Computed values

1. NiO [P42/mmc]: r2SCAN meta-GGA lattice constant a 2.791 Å, lattice constant c 4.976 Å, density 6.401 g/cm³, mean distance to the nearest neighbour 1.869 Å, mean distance from Ni to its 4 nearest neighbours 1.869 Å [experiment: NiO (Fm-3m): density 6.8 g/cm³ (crystallised)]
2. SrLaAu4 [Cmmm]: r2SCAN meta-GGA lattice constant a 4.740 Å, lattice constant c 7.650 Å, density 11.21 g/cm³, mean distance to the nearest neighbour 2.947 Å, mean distance from Sr to its 14 nearest neighbours 3.481 Å
3. AuBaScTe3 [P21/m]: GGA-PBEsol lattice constant a 8.532 Å, lattice constant b 4.316 Å, density 7.134 g/cm³, mean distance to the nearest neighbour 2.922 Å, β of the conventional cell 106.3 °
4. Cu2Ga2HfIr2Ti [P-4m2]: r2SCAN meta-GGA lattice constant a 4.307 Å, lattice constant c 6.306 Å, density 12.45 g/cm³, mean distance to the nearest neighbour 2.634 Å
5. Al3AsP2 [P3m1]: r2SCAN meta-GGA lattice constant a 3.917 Å, lattice constant c 9.595 Å, density 2.837 g/cm³, mean distance to the nearest neighbour 2.382 Å, shortest distance from As to its first shell of neighbours 2.422 Å, longest distance from As to its first shell of neighbours 2.452 Å
6. BiCuNa2 [Cmcm]: r2SCAN meta-GGA lattice constant a 9.453 Å, lattice constant b 7.795 Å, lattice constant c 5.553 Å, density 5.170 g/cm³, mean distance to the nearest neighbour 2.897 Å
7. layered hexagonal MgMoN2, +2.4% biaxial strain in the (11-20) plane: r2SCAN meta-GGA lattice constant a 2.956 Å, lattice constant c 10.77 Å, density 6.144 g/cm³, mean distance to the nearest neighbour 2.138 Å, shortest distance from N to its first shell of neighbours 2.125 Å, longest distance from N to its first shell of neighbours 2.212 Å [experiment: unstrained MgMoN2 (P63/mmc): a = 2.924 Å (powder XRD)]
8. As2Ca2Cd [Cmc21]: r2SCAN meta-GGA lattice constant a 4.308 Å, lattice constant b 16.42 Å, lattice constant c 7.205 Å, density 4.463 g/cm³, mean distance to the nearest neighbour 2.791 Å, mean distance from Cd to its 4 nearest neighbours 2.718 Å [experiment: a = 4.316, b = 16.506, c = 7.142 Å (single crystal, single-crystal X-ray diffraction, on the paper's own axes)]
9. A15 Mo3Si: r2SCAN meta-GGA lattice constant a 4.883 Å, density 9.014 g/cm³, mean distance to the nearest neighbour 2.513 Å, mean distance from Mo to its 14 nearest neighbours 2.837 Å [experiment: a = 4.89 Å, density 8.97 g/cm³ (A15, from lattice constants, X-ray)]
10. AgCuSc2Se4 [I-4], at 4 GPa: r2SCAN meta-GGA lattice constant a 5.692 Å, lattice constant c 11.99 Å, density 4.936 g/cm³, mean distance to the nearest neighbour 2.446 Å, mean distance from the Sc site to its 4 nearest neighbours 2.535 Å
11. MgS6V2 [C2/m]: r2SCAN meta-GGA lattice constant a 11.80 Å, lattice constant b 4.194 Å, lattice constant c 8.521 Å, density 2.549 g/cm³, mean distance to the nearest neighbour 2.193 Å, β of the conventional cell 100.2 °
12. BaAg2Sb4 [Fddd]: GGA-PBEsol (remark: doubtful) lattice constant a 7.215 Å, lattice constant b 9.591 Å
13. SeSiZr3 [Cmcm], +2.4% biaxial strain in the (001) plane: r2SCAN meta-GGA lattice constant a 3.756 Å, lattice constant b 12.74 Å, lattice constant c 8.903 Å, density 5.934 g/cm³, mean distance to the nearest neighbour 2.665 Å, shortest distance from Zr to its first shell of neighbours 2.539 Å
14. F3HSi [Cmc21], at 4.5 GPa: HSE06+D3 lattice constant a 5.353 Å, lattice constant b 5.485 Å, lattice constant c 7.655 Å, density 2.544 g/cm³, mean distance to the nearest neighbour 1.524 Å, shortest distance from H to its first shell of neighbours 1.443 Å
15. CsInTe2 [I-4m2]: r2SCAN meta-GGA lattice constant a 4.492 Å, lattice constant c 16.18 Å, density 5.117 g/cm³, mean distance to the nearest neighbour 3.105 Å
16. BeCdSe2 [Cm]: r2SCAN meta-GGA lattice constant a 13.06 Å, lattice constant b 3.915 Å, lattice constant c 7.059 Å, density 5.198 g/cm³, mean distance to the nearest neighbour 2.342 Å, β of the conventional cell 98.60 °
17. As4In6PSb [P3m1]: r2SCAN meta-GGA lattice constant a 4.336 Å, lattice constant c 21.46 Å, density 5.424 g/cm³, mean distance to the nearest neighbour 2.644 Å
18. Pb7Sn3 [C2/m], +2% biaxial strain in the (001) plane: GGA-PBEsol lattice constant a 17.76 Å, lattice constant b 5.044 Å, lattice constant c 6.802 Å, density 10.14 g/cm³, mean distance to the nearest neighbour 3.379 Å, shortest distance from Pb to its first shell of neighbours 3.351 Å
19. BaCaNb2O6 [Fm-3m], at 7.5 GPa: r2SCAN meta-GGA lattice constant a 8.004 Å, density 5.949 g/cm³, mean distance to the nearest neighbour 2.167 Å, mean distance from the Ca site to its 12 nearest neighbours 2.830 Å
20. Ca2ZrSnN4 [P2/m]: HSE06 hybrid DFT lattice constant a 5.731 Å, lattice constant b 3.283 Å, lattice constant c 5.928 Å, density 5.475 g/cm³, mean distance to the nearest neighbour 2.289 Å, β of the conventional cell 109.7 °
21. Ca2P2Sr [P-3m1]: r2SCAN meta-GGA lattice constant a 4.705 Å, lattice constant c 7.492 Å, density 2.655 g/cm³, mean distance to the nearest neighbour 2.924 Å
22. Y2ScInN4 [Cmmm], at 8 GPa: r2SCAN meta-GGA lattice constant a 6.603 Å, lattice constant b 9.387 Å, lattice constant c 3.326 Å, density 6.342 g/cm³, mean distance to the nearest neighbour 2.303 Å, shortest distance from Y to its first shell of neighbours 2.345 Å
23. CsNdS2 [R-3m]: GGA-PBEsol lattice constant a 4.164 Å, lattice constant c 23.74 Å, density 4.769 g/cm³, mean distance to the nearest neighbour 2.975 Å [experiment: a = 4.19, c = 23.926 Å]
24. GeSSnTe [Cm]: GGA-PBEsol lattice constant a 7.265 Å, lattice constant b 4.117 Å, lattice constant c 13.61 Å, density 5.832 g/cm³, mean distance to the nearest neighbour 2.712 Å, β of the conventional cell 100.8 °
25. CsKAg2ZrS4 [P2], +1.2% biaxial strain in the (010) plane: r2SCAN meta-GGA lattice constant a 6.203 Å, lattice constant b 6.071 Å, lattice constant c 7.415 Å, density 3.874 g/cm³, mean distance to the nearest neighbour 2.708 Å, shortest distance from S to its first shell of neighbours 2.423 Å
26. AlGa2 [C2/m]: GGA-PBEsol lattice constant a 5.009 Å, lattice constant b 2.875 Å, density 5.393 g/cm³, β of the conventional cell 103.6 °
27. O6Pb3Sn [R-3]: r2SCAN meta-GGA lattice constant a 5.930 Å, lattice constant c 14.19 Å, density 9.639 g/cm³, mean distance to the nearest neighbour 2.178 Å
28. B4GaP4Sb [Imm2]: r2SCAN meta-GGA lattice constant a 3.411 Å, lattice constant b 3.415 Å, lattice constant c 24.74 Å, density 4.132 g/cm³, mean distance to the nearest neighbour 2.064 Å, shortest distance from Sb to its first shell of neighbours 2.212 Å
29. CaS3Sn2 [I4/mmm]: HSE06 hybrid DFT lattice constant a 4.082 Å, lattice constant c 17.42 Å, density 4.275 g/cm³, mean distance to the nearest neighbour 2.854 Å
30. C5Si2TiW2 [R3m]: r2SCAN meta-GGA lattice constant a 3.149 Å, lattice constant c 41.50 Å, density 7.432 g/cm³, mean distance to the nearest neighbour 1.945 Å, shortest distance from Ti to its first shell of neighbours 1.980 Å, longest distance from Ti to its first shell of neighbours 2.127 Å
31. BaCaZnTe3 [Cmcm]: r2SCAN meta-GGA lattice constant a 4.522 Å, lattice constant b 15.07 Å, lattice constant c 11.86 Å, density 5.138 g/cm³, mean distance to the nearest neighbour 2.895 Å, shortest distance from Zn to its first shell of neighbours 2.639 Å
32. CsNaZn2P2 [P-3m1]: r2SCAN meta-GGA lattice constant a 4.052 Å, lattice constant c 10.08 Å, density 4.039 g/cm³, mean distance to the nearest neighbour 2.703 Å